Calculated properties

sodium lithium manganese oxide Na2Li3Mn3O8 (space group P2/m); r²SCAN+U; formation energy -2.02 eV per atom
La2Cu9Al8 intermetallic (space group R-3m); GGA-PBE; volume 15.7 Å³ per atom
HgAuSI (space group Pccm); r²SCAN+rVV10; magnetic moment 0.00 μB per atom
Ti2MnFe (space group Fm-3m); r²SCAN; formation energy -0.15 eV per atom
EuAlTeO6 (space group P312); the Hubbard-I limit (on PBEsol, with multiplets scaled to measurement); f ion's valence in the Hubbard-I limit 3; energy to bring an electron from the filled bands into the f shell, in the Hubbard-I limit 3.3 eV
potassium sodium gallium arsenide K2NaGaAs2 (space group Ibam); GGA-PBE; volume 28.3 Å³ per atom; vs experimental value: volume = 27.31 Å³/atom (diffraction)
LaLu2Zn9 intermetallic (space group R-3m); r²SCAN; formation energy -0.36 eV per atom
LiSiB (space group F-43m); HSE; calculated band gap 1.56 eV
KRh(CN)2 (space group Cmcm); r²SCAN; formation energy -0.24 eV per atom
potassium zirconium selenide KZr2Se6 (space group Immm); r²SCAN+rVV10; formation energy -1.37 eV per atom
sodium gadolinium manganese oxide Na3GdMn2O6 (space group P-1); r²SCAN+U+rVV10; volume 11.9 Å³ per atom
LaY2C6 (space group C2/m); r²SCAN; magnetic moment 0.00 μB per atom
sodium vanadium oxide NaVO2 (space group R-3m); r²SCAN; density 4.26 g/cm³
cesium calcium magnesium chloride Cs2CaMgCl6 (space group Fm-3m); HSE; calculated band gap 6.84 eV
FeSbO3 (space group R3m); r²SCAN+U fit to orders, Monte Carlo; Néel temperature by the fit to orders 470 K
mercury selenide HgSe (space group P4); r²SCAN; formation energy -0.17 eV per atom; vs experimental value: HgSe (sphalerite, F-43m): formation enthalpy = -0.304 eV/atom
FeOF (space group Ama2); r²SCAN+U; calculated least direct gap 2.61 eV
WOs3 intermetallic (space group P6_3/mmc); GGA-PBE; density 21.30 g/cm³; cohesive energy 8.46 eV/atom; states at Fermi level 0.83 per eV per atom
gadolinium bismuth thorium oxide GdBiThO2 (space group Cmcm); r²SCAN; magnetic moment 0.00 μB per atom
rubidium silver mercury telluride RbAgHgTe2 (space group I-4m2); DD-r²SCANH with spin-orbit coupling; excess of the least direct gap over the band gap by DD-r2SCANH 0.07 eV
silver manganese ruthenium bromide AgMnRuBr6 (space group P312); r²SCAN+U+rVV10; volume 25.9 Å³ per atom
YBC3 (space group Pmc21); GGA-PBE; volume 9.9 Å³ per atom
CoPd3Sn4 intermetallic (space group Pm); r²SCAN; density 9.38 g/cm³; energy above competing phases 45 meV/atom; cohesive energy 4.09 eV/atom; states at Fermi level 0.23 per eV per atom
bismuth iron oxide BiFeO3 (space group P2/c); the learned potential PET-OMATPES, at its own relaxed structure and not DFT's; volume, as a learned potential alone relaxes it 17.28 Å³ per atom; formation energy, as a learned potential alone relaxes it -1.341 eV per atom; energy above rivals, as a learned potential alone relaxes it 89 meV per atom